r²SCAN run on TmRh6Si4 (P-6m2) finished: bulk modulus = 223 GPa
r²SCAN run on CdGaAsS (Pca21), temperature: 300 finished: lattice thermal conductivity along c at 300 K by the Boltzmann equation in r2SCAN = 8.96 W/(m K)
r2SCAN+rVV10 run on Cd3BeTe4 (P-43m) finished: lattice thermal conductivity in its best direction at 300 K by the Boltzmann equation in r2SCAN = 4.49 W/(m K)
r2SCAN+rVV10 run on KAlTe2 (I4/mcm) finished: bulk modulus = 24 GPa
r2SCAN, with independent particles run on Zr3ON (#148), gap: HSE06, wavelength: 193, period: 100, width: 30, height: 150 finished: film's refractive index n at 193 nm = 1.65, film's extinction coefficient k at 193 nm = 1.71
HSEsol run on ZrSnTe4 (#36) finished: magnetic moment = 0.00 μB/atom
Meep, on r2SCAN run on Tm5Zn2Te2 (#64) finished: wire-grid extinction ratio at 365 nm = 17.3 dB, wire-grid transmittance at 365 nm = 68 %
r²SCAN run on YMg2In3 (#65) finished: product of λ and the phonons' mean square energy in r2SCAN, with any correction for spin-orbit coupling = 76 meV², logarithmic mean energy of the phonons that couple = 11.8 meV
r²SCAN run on Y5Sc4GaGe3 (#8) finished: formation energy = -0.66 eV/atom
r2SCAN+U run on CoFe3(PO4)4 (#6) finished: free path beyond which half of the heat is carried at 300 K by the Boltzmann equation in r2SCAN+U = 43.3 nm, share of the heat-carrying phonons' scattering that is by four-phonon collisions at 300 K by the Boltzmann equation in r2SCAN+U = 4.0 %, rise in the lattice thermal conductivity in r2SCAN+U at 300 K with one isotope of each element = 0.1 %
r²SCAN run on ZrVW (#74) finished: volume = 17.5 Å³/atom
r2SCAN, with HSE06's ε∞ run on BaMnTeO6 (#149) finished: highest vibration at Γ, with the longitudinal shift = 716 cm⁻¹
r²SCAN run on Ga2SiSe (I-42d) finished: lattice thermal conductivity in its best direction at 300 K by the Boltzmann equation in r2SCAN = 11.82 W/(m K)
r2SCAN+rVV10 run on NaCd4O5 (#71) finished: formation energy = -1.26 eV/atom
r2SCAN+rVV10 run on Na4SnSe4 (#114) finished: density = 3.68 g/cm³, energy above competing phases = -32 meV/atom, cohesive energy = 3.17 eV/atom [measured: Na4SnSe4 (tetragonal): density = 3.607 g/cm³ (single crystal, calculated from X-ray cell)]
r2SCAN+rVV10, from the Fermi surface run on Zr2Co2Zn (#127) finished: mean plasma frequency = 2.61 eV
Boltzmann equation in the hybrid HSE06 run on AgZn2GaSe4 (I-42m) finished: share of the lattice thermal conductivity that is tunnelling between modes at 300 K by the Boltzmann equation in HSE06 = 2.97 %, ratio of the best direction's lattice thermal conductivity to the worst's at 300 K by the Boltzmann equation in HSE06 = 1.01, lattice thermal conductivity in its worst direction at 300 K by the Boltzmann equation in HSE06 = 3.61 W/(m K), mean width of the phonons, as a share of their frequency, at 300 K by the Boltzmann equation in HSE06 = 1.87 %, mean lattice thermal conductivity at 300 K by the Boltzmann equation in HSE06 = 3.65 W/(m K), mean lattice thermal conductivity in HSE06 at 300 K in grains of 20 nm = 1.21 W/(m K)
Boltzmann equation in r2SCAN run on Cu2ZnSiTeS3 (#8) finished: share of the lattice thermal conductivity that is tunnelling between modes at 300 K by the Boltzmann equation in r2SCAN = 1.70 %, ratio of the best direction's lattice thermal conductivity to the worst's at 300 K by the Boltzmann equation in r2SCAN = 1.27, lattice thermal conductivity in its worst direction at 300 K by the Boltzmann equation in r2SCAN = 5.12 W/(m K), mean width of the phonons, as a share of their frequency, at 300 K by the Boltzmann equation in r2SCAN = 2.90 %, mean lattice thermal conductivity at 300 K by the Boltzmann equation in r2SCAN = 5.65 W/(m K)
r²SCAN run on Ti3Sn (#223) finished: magnetic moment = 0.89 μB/atom
r²SCAN run on (20-1) Sc6O5 surface (#12) finished: work function = 3.05 eV
r2SCAN+rVV10, with independent particles run on Ni3Be2Si (#164) finished: film's extinction coefficient k at 365 nm = 1.58, film's refractive index n at 365 nm = 1.95
Boltzmann equation in r2SCAN run on CdZn2S3 (Cmc21), temperature: 300 finished: mean lattice thermal conductivity in r2SCAN at 300 K = 11.4 W/(m K), lattice thermal conductivity in its worst direction at 300 K by the Boltzmann equation in r2SCAN = 11.24 W/(m K), ratio of the best direction's lattice thermal conductivity to the worst's at 300 K by the Boltzmann equation in r2SCAN = 1.05, mean width of the phonons, as a share of their frequency, at 300 K by the Boltzmann equation in r2SCAN = 1.30 %, share of the lattice thermal conductivity that is tunnelling between modes at 300 K by the Boltzmann equation in r2SCAN = 1.00 %
Boltzmann equation in r2SCAN+U, with Mn's mass set to 24.3 run on Mg8Mn3O11 (R-3m), temperature: 300, mass of: Mn, mass: 24.3 (remark: without scattering by spins) finished: lattice thermal conductivity along b at 300 K by the Boltzmann equation in r2SCAN+U, with one element's mass changed = 22.63 W/(m K), lattice thermal conductivity along c at 300 K by the Boltzmann equation in r2SCAN+U, with one element's mass changed = 20.29 W/(m K)
r2SCAN, for the best-conducting or the mean polarisation run on La2CF (#166) (remark: above a zero of ε1 at 1.53 eV that is too damped to count) finished: energy of the lowest plasmon for the best-conducting or the mean polarisation = 10.09 eV
HSE run on α-CdSO4 finished: theoretical least direct gap = 5.70 eV
r²SCAN run on Ba3V4O13 (#15) finished: bulk modulus = 45 GPa
r²SCAN run on A15 Nb3Al finished: bulk modulus = 168 GPa [measured: bulk modulus = 177 GPa (powder)]
r²SCAN run on LiNbN2 (Pnma), (011) surface finished: surface energy = 0.85 J/m2
r2SCAN+rVV10 run on Ti5C4N (#166) finished: magnetic moment = 0.00 μB/atom
r2SCAN+rVV10 run on MgCd2ZnSe4 (I-4) finished: lattice thermal conductivity along a at 300 K by the Boltzmann equation in r2SCAN = 5.21 W/(m K), lattice thermal conductivity along b at 300 K by the Boltzmann equation in r2SCAN = 5.21 W/(m K), lattice thermal conductivity along c at 300 K by the Boltzmann equation in r2SCAN = 4.80 W/(m K), free path beyond which half of the heat is carried at 300 K by the Boltzmann equation in r2SCAN = 139.4 nm, mean lattice thermal conductivity with one isotope of each element at 300 K by the Boltzmann equation in r2SCAN = 5.17 W/(m K), share of the heat-carrying phonons' scattering that is by four-phonon collisions at 300 K by the Boltzmann equation in r2SCAN = 17.9 %
perturbation theory (r2SCAN) run on Zn2OSe (I-42d) finished: electronic permittivity, as AMSET was given it = 6.1
r2SCAN+rVV10 run on TlGeF3 (P1) finished: volume = 19.3 Å³/atom